[SevenNet-0 (machine-learned potential)] Mg2ZrSnN4 (magnesium zirconium tin nitride) (No. 10): B0 = 171 GPa
[vdW-DF-cx] WS2 (tungsten sulfide) (No. 187), +1.5% biaxial strain in the (0001) plane: calculated VBM–CBM gap = 1.00 eV [experiment: WS2 (P-6m2): optical gap = 2.02 eV (film, 1 layer, photoluminescence band centre)]
[DFT-PBEsol] ScLuO3 (scandium lutetium oxide) (No. 167) (remark: without LO-TO splitting): highest optical phonon frequency at Γ = 620 1/cm
[DFT-PBEsol] VAu2 intermetallic (No. 63), +3.6% biaxial strain in the (010) plane: cell volume per atom = 16.8 Å3/atom [experiment: unstrained VAu2 (Cmcm): volume = 15.93 Å³/atom (diffraction)]
[PBEsol+SOC] BeMnS2 (beryllium manganese sulfide) (No. 122): magnetization M = 0.00 Bohr magnetons per atom
[HSE06+D3] C16H8Br2As2O2 (No. 14) (remark: doubtful: the cells may differ in a second way, such as a distortion that only some of them made, so their differences needn't come from the stated change): wavenumber of the lowest-lying optical phonon at the Brillouin zone centre (negative if imaginary) = -71.49 1/cm
[DFT-r2SCAN] ordered Hg0.25Cd0.75S0.875Se0.125 (No. 156): calculated minimum direct band gap = 0.710 eV
[DFT-r2SCAN] Mn3CoNi4 (I4/mmm): magnetization M = 1.80 Bohr magnetons per atom
[GW (G0W0@PBE)] GaAlO3 (gallium aluminum oxide) (No. 160): calculated VBM–CBM gap = 5.04 eV [experiment: GaAlO3 (alloy, R-3c): band gap = 6.45 eV (film, XPS energy-loss onset)]
[DFT-PBEsol] RhPt5 intermetallic (No. 65), on the lattice of RhRu5: calculated VBM–CBM gap = 0.00 eV
[DFT-r2SCAN] InGa6N4Sb3 (Cm): mean N-site bond distance (CN = 4) = 2.067 Å
[PET-OMat-S (machine-learned potential)] AgTlS2 (silver thallium sulfide) (No. 166): cell volume per atom = 21.1 Å3/atom
[r²SCAN+rVV10] ordered MoS0.75Se0.25Te (No. 156), +1.5% biaxial strain in the (0001) plane: cell volume per atom = 22.4 Å3/atom
[GFN1-xTB (tight binding)] CSi7 (I-42m): cell volume per atom = 18.7 Å3/atom
[DFT-r2SCAN] Nb4Ta3Mo2 intermetallic (No. 164), at 8 GPa: length of lattice vector a = 4.584 Å, cell length c = 8.284 Å, mass per unit volume = 12.19 g cm⁻³, average nearest-neighbor distance = 2.737 Å, distance from niobium to the closest atom in its first coordination shell = 2.741 Å, longest center-to-vertex distance in the Nb coordination polyhedron = 2.822 Å
[MACE-MPA-0 (machine-learned potential)] SrIr2O6 (strontium iridium oxide) (No. 162), +1.5% uniaxial strain along [0001]: cell volume per atom = 14.8 Å3/atom
[HSE06+D3] ScSiSe3 (No. 162), on the lattice of ScSiTe3: calculated minimum direct band gap = 2.245 eV, Hill-averaged shear modulus GH = 9.27 GPa, Young's modulus (Voigt–Reuss–Hill average) = 19.89 GPa, C11 = 63.66 GPa, C12 = 9.07 GPa, C13 = -3.82 GPa
[DFT-HSE06] CoPt3Ni4 intermetallic (No. 44), +1% biaxial strain in the (100) plane: magnetization M = 0.87 Bohr magnetons per atom
[DFT-HSE06] TaTi3V6W2 intermetallic (No. 166), R-3m order with 38% unlike pairs (remark: doubtful: it includes the strain energy of another functional's geometry): E_f = 0.00 eV atom⁻¹
[DFT-r2SCAN] Cu5AuAg2In6Sn2 (No. 42), +2.4% biaxial strain in the (010) plane: length of lattice vector a = 7.393 Å, unit cell dimension b = 8.232 Å, cell length c = 20.52 Å, mass per unit volume = 8.812 g cm⁻³, average nearest-neighbor distance = 2.680 Å, distance from silver to the closest atom in its first coordination shell = 2.678 Å
[DFT-HSE06] Ag2BaNb2O7 (silver barium niobium oxide) (No. 139): electron effective mass m* = 0.60 mₑ
[DFT-PBEsol] Pt8AgAu intermetallic (No. 10): calculated VBM–CBM gap = 0.00 eV
[vdW-DF2] ordered Zn0.2Hg0.8Se0.2Te0.8 (No. 44) (remark: doubtful: it includes the strain energy of another functional's geometry): E_f = -0.14 eV atom⁻¹
[SOGGA11] delafossite CuGaO2 (No. 166), +1.12% shear strain between [1-100] and [0001] (remark: doubtful): hole eff. mass (directional harmonic avg.) = 0.990 mₑ
[DFT-r2SCAN] Mn7Ge (Fm-3m): magnetization M = 3.33 Bohr magnetons per atom
[DD-RSH-CAM] ZnSe (zinc selenide) (No. 136), -1.5% biaxial strain in the (100) plane: calculated minimum direct band gap = 3.009 eV [experiment: unstrained ZnSe (F-43m): band gap = 2.8 eV (bulk)]
[PBEsol+D3] Bi2OS2 (No. 129), -2.25% biaxial strain in the (001) plane: calculated VBM–CBM gap = 0.88 eV [experiment: unstrained Bi2OS2 (tetragonal layered, CeOBiS2 type, P4/nmm): band gap = 0.99 eV (powder, diffuse reflectance)]
[DFT-HSE06] Na2SnBr4 (sodium tin bromide) (No. 65): calculated minimum direct band gap = 3.586 eV
[MACE-MPA-0 (machine-learned potential)] Ni3O8 (nickel oxide) (No. 148): cell volume per atom = 9.6 Å3/atom
[DFT (LDA)] WRuCu (I4mm): power reflection coefficient at 589 nm = 54.38 %, n at 589 nm = 4.346, extinction coefficient at 589 nm = 3.086, n at 193 nm = 1.258, extinction coefficient at 193 nm = 2.807
[DFT-PBEsol] ordered Mg0.5Zn0.5PbS2 (No. 82), at 2 GPa: calculated VBM–CBM gap = 1.27 eV
[DFT-PBEsol] CoGe2 (cobalt germanide) (No. 12): cell volume per atom = 14.1 Å3/atom